Simulation summary

TM predicts that rhombohedral CdIn2SnO6 (R-3, rhombohedral) (remark: doubtful) has a reciprocal of the direction-averaged inverse hole effective mass of 1.712 mₑ.
r²SCAN predicts that monoclinic ZnN6 (C2, monoclinic) has a calculated band gap of 3.97 eV.
r²SCAN predicts that hexagonal Pt2B (P63/mmc, hexagonal) (under +1.12% shear between [0001] and [11-20]) has a mean nearest-neighbour distance of 2.174 Å, a minimum first-shell distance around Pt of 2.174 Å and a distance from Pt to its farthest first-shell neighbor of 2.193 Å.
r2SCAN0 predicts that tetragonal BaCa3S4 (P4/mmm, tetragonal) (at a pressure of 2 GPa) has an average volume per atom of 25.1 Å³/atom.
r2SCAN+SOC gives YTiAl (P4/nmm) (on the lattice of YHfAl) a DOS within ~0.2 eV of E_F of 1.178 states/eV per atom.
GGA-PBEsol predicts that monoclinic Cu2GeO2 (C2/c, monoclinic) has an arithmetic mean of the Voigt and Reuss shear moduli of 29.42 GPa, a Hill Young's modulus E_H of 77.79 GPa, a ν (Hill average) of 0.322, a speed of sound (longitudinal, polycrystalline) of 4.245 km/s and a transverse sound velocity v_t of the polycrystalline aggregate of 2.174 km/s.
GGA-PBEsol predicts that SiGe3O8 (P-4) (-2.4% biaxial strain in the (001) plane) has a calculated band gap of 4.08 eV.
GGA-PBEsol predicts that tetragonal MoWSe6 (P4/n, tetragonal) (remark: doubtful: it relaxed to a cell whose proportions differ from the given one's by over 8%) has a wavenumber of the lowest-lying optical phonon at the Brillouin zone centre (negative if imaginary) of -29.57 cm^-1.
GGA-PBEsol gives orthorhombic Ca2Pd2Zn (Immm, orthorhombic) a bulk modulus of 71 GPa.
HSE gives rhombohedral Hf2WAl3 (R-3m, rhombohedral) ([0001] axis strained by +3%, remaining dimensions unchanged) a wavenumber of the lowest-lying optical phonon at the Brillouin zone centre (negative if imaginary) of 101.2 cm^-1.
HSE gives As3Se2 (R-3m) (remark: doubtful: it relaxed to a cell whose proportions differ from the given one's by over 8%; without LO-TO splitting) an ω_max(Γ) of 297 cm^-1.
PET-MAD-S 1.6+D3(BJ) (machine-learned potential) gives BSeF (Amm2) an average volume per atom of 19.7 Å³/atom.
GGA-PBEsol predicts that LiRhS2 (P-3m1) has a Debye temperature Θ_D from the average sound velocity of 393.6 K.
r²SCAN gives orthorhombic BaSrMg4Au2Ag2 (Amm2, orthorhombic) an average volume per atom of 25.1 Å³/atom.
HSE gives Pb3S4 (Pbam) a calculated band gap of 0.48 eV.
PET-OMat-S (machine-learned potential) gives trigonal CaIrPtO6 (P312, trigonal) an average volume per atom of 13.4 Å³/atom.
rVV10 predicts that CuAlSe2 (P42/m) has an average volume per atom of 26.1 Å³/atom. Experiment gives CuAlSe2 (I-42d) a volume of 21.54 Å³/atom (diffraction).
GGA-PBEsol predicts that rhombohedral Y2In2S (R-3m, rhombohedral) (remark: without LO-TO splitting) has an ω_max(Γ) of 329 cm^-1.
rev-vdW-DF2 gives Cu2GaBTe4 (I-4) (-1% uniaxial strain along [100]) an average volume per atom of 25.3 Å³/atom.
HSE predicts that FeB-type zirconium monosilicide has a DOS within ~0.4 eV of E_F of 0.232 states/eV per atom.
LDA predicts that trigonal TiV2S3Se3 (P3m1, trigonal) has a magnetic moment per atom of 0.13 Bohr magnetons per atom.
PET-OMAD-S (machine-learned potential) gives CaBeSe2 (Cm) a heat of formation of -1.22 eV per atom.
HSE gives trigonal In2AlNP2 (P3m1, trigonal) a wavenumber of the lowest-lying optical phonon at the Brillouin zone centre (negative if imaginary) of 50.98 cm^-1.
r²SCAN predicts that Ti2NbMoSi4 (Pmm2) has a heat of formation of -0.35 eV per atom.
optB86b-vdW gives monoclinic PoSe2 (C2/m, monoclinic) (remark: doubtful: it relaxed to a cell whose proportions differ from the given one's by over 8%; without LO-TO splitting) an ω_max(Γ) of 157 cm^-1.
r²SCAN gives orthorhombic CoAu2CuSn2 (Immm, orthorhombic) (remark: not the ground state; doubtful; without LO-TO splitting) an ω_max(Γ) of 189 cm^-1.
optB88-vdW predicts that monoclinic KLiSnS2 (C2/m, monoclinic) has a heat of formation of -1.13 eV per atom.
DD-r2SCANH predicts that triclinic BiSb5O8S (P1, triclinic) has a calculated band gap of 2.91 eV.
r2SCAN+SOC predicts that orthorhombic W2Ru3Cu3 (Amm2, orthorhombic) has a heat of formation of 0.16 eV per atom.
sX-LDA predicts that monoclinic Na2H2ClF3 (Pm, monoclinic) (biaxially strained by +4.5% in the (001) plane) has a calculated smallest valence-to-conduction band gap at the same k-point of 5.586 eV.
GGA-PBEsol gives trigonal YSc5N6 (P-3m1, trigonal) a heat of formation of -2.00 eV per atom.
GGA-PBEsol predicts that rhombohedral NiAu2In4 (R-3m, rhombohedral) has a bulk modulus of 86 GPa.